Computed values

Calculations on the (110) surface of HfS (I41md) (8.3 Å film) with DFT-PBEsol yield an E_surf of 1.8 J/m².
Calculations on the (110) surface of ZrIrCuAl (F-43m) (6.6 Å film) with DFT (r2SCAN) yield a density of states within about 0.2 eV of the Fermi energy of 0.569 states/eV per atom.
Calculations on neutral Hᵢ in tetragonal K₂NaCdF₆ (I4/m, #87) (supercell size: 30 atoms, reference: pure elements) with DFT (r2SCAN) yield a formation energy E_f of -3.4 eV.
With BEEF-vdW, we obtain for a 2D slab of monoclinic TaSn₂S₆ (C2/m, #12) (1L nanosheet) a work function Φ of 5.7 eV.
Calculations on the (11-20) surface of PtPd2Au (C2/m) (8.3 Å film) with DFT (r2SCAN) yield a work function Φ of 5.0 eV.
With DFT (r2SCAN), we obtain for a neutral Ru-on-La antisite in SrLaRu2Si2 (P4mm) (24-atom cell) an average nearest-neighbor outward relaxation at the defect site of -0.038 Å and a largest displacement magnitude among host-lattice atoms of 0.283 Å.
With DFT-PBEsol, we obtain for Al_{Ga} in rhombohedral BaMg₂Ag₂Ga₂ (R-3m, #166) (1 of 8 replaced) an energy of substitution of 0.4 eV.
Calculations on stibnite Sb2S3 (Pnma) with hybrid DFT (HSE06) yield a calculated largest energy gap near the Fermi level of 1.828 eV and a calculated HOMO-LUMO gap of 1.828 eV. Experimentally, it has a band gap of 1.7 eV (orthorhombic stibnite, single crystal, optical absorption).
With DFT (r2SCAN), we obtain for monoclinic Zn₅S₂SeTe₂ (Cm, #8) a calculated largest energy gap near the Fermi level of 1.538 eV and a calculated HOMO-LUMO gap of 1.538 eV.
With vdW-DF3-opt1, we obtain for a neutral N vacancy (next to 3 Ti and 3 V) in VTiCN (R3m) (32-atom cell, from the pure elements) (remark: doubtful: it includes the strain energy of another functional's geometry) a formation energy E_f of 2.0 eV.
Calculations on neutral v_{Fe} in cubic LiTl₂FeF₆ (Fm-3m, #225) (periodic cell with 40 atoms) with r2SCAN+rVV10 (remark: doubtful: the cell isn't fully relaxed) yield a cell spin magnetic moment of 16 μ_B and a maximum local spin moment of 4.149 μ_B.
With hybrid DFT (HSE06), we obtain for orthorhombic InGa₂As₃ (Pmm2, #25) a calculated largest energy gap near the Fermi level of 0.822 eV and a calculated HOMO-LUMO gap of 0.822 eV.